First-principles data

Formula  Symmetry  System  Method  Remark  Result  lab value
AgAlSe2  P-4m2  -  B3PW91  -  theoretical minimum direct band gap 2.003 eV  AgAlSe2 (I-42d): band gap 2.7 eV (powder, diffuse reflectance)
Al2O3  C2/m  -  G0W0+BSE  -  index of refraction at 589 nm (excitons included) 1.769  Al2O3 (ruby, R-3c): refractive index 1.77 (ruby)
Mn5 Mo1  C2/m, no. 12  -  r2SCAN  doubtful  volumetric mass density 7.214 g cm⁻³; mean NN distance 2.587 angstrom; cell parameter a 9.164 angstrom; lattice parameter b 4.250 angstrom; unit cell dimension c 5.439 angstrom; angle β between the conventional lattice vectors a and c 126.3 °  -
kesterite-type copper manganese tin sulfide  -  -  PBEsol+SOC  not the ground state  max. atomic spin moment ms 4.030 μB; maximum absolute m_orb over all atomic sites 0.004 μB  Cu2MnSnS4 (I-42m): ordered moment 4.28 μB (single crystal, for Mn, 2 K, single-crystal neutron diffraction)
Ga1 In1 S2  R3m, no. 160  -  r2SCAN  -  volumetric mass density 4.499 g cm⁻³; mean NN distance 2.651 angstrom; cell parameter a 3.802 angstrom; unit cell dimension c 22.00 angstrom; mean distance between the gallium site and the 6 closest atoms 3.108 angstrom  -
Fe1 Ir3  P2/m, no. 10  -  HSE06  -  formation energy -0.18 eV per atom  -
GaFeN8  P-1  -  r2SCAN  doubtful: two programs disagree under PBEsol  mixing enthalpy with respect to P-1 FeN4 and P-1 GaN4 128.0 meV per atom  -
Ba4 Bi1 O1 Sb1  I4mm, no. 107  -  r2SCAN  -  theoretical minimum direct band gap 0.956 eV  -
Ruddlesden–Popper K2SrTa2O7  -  at 9 GPa  HSE06  -  theoretical energy band gap 3.58 eV  K2SrTa2O7 (I4/mmm): optical gap 3.8 eV (roughly, at an unstated temperature, by diffuse reflectance, on a powder)
Al3 As5 B2  R3m, no. 160  on the lattice of Ga3B2As5  HSE06  -  theoretical minimum direct band gap 1.262 eV  -
Al1 Au1 Hf1  P63/mmc, no. 194  -  r2SCAN  without LO-TO splitting  maximum zone-center phonon frequency (no LO-TO splitting) 331 1/cm  -
Cu1 Ga1 Mo4  I422, no. 97  -  PET-OMat-S (machine-learned potential)  -  elastic stiffness c44 78.62 GPa; ν (Hill average) 0.363; longitudinal wave velocity of the polycrystalline aggregate 5.216 km s⁻¹; aggregate shear-wave velocity VS 2.417 km s⁻¹; Debye temperature from elastic constants 327.2 K  -
C3 Si2 Sn5  Cm, no. 8  -  TASK  -  density of states N(E) averaged over approximately EF ± 0.2 eV 0.089 states/eV per atom  -
C4 Hf3 Ta1  P4/mmm, no. 123  -  MS1  -  formation energy -0.87 eV per atom  -
Cd4 Hg1 Se4 Te1  Imm2, no. 44  -  LDA  -  min. optical phonon freq. at Γ (imag. as negative) 25.83 1/cm  -
Pt1 Ta1 Zr1  P4/nmm, no. 129  -  HSE06  -  elastic stiffness c33 236.7 GPa; elastic stiffness c44 54.24 GPa; ν (Hill average) 0.340; longitudinal wave velocity of the polycrystalline aggregate 4.318 km s⁻¹; aggregate shear-wave velocity VS 2.127 km s⁻¹; Debye temperature from elastic constants 266.5 K  -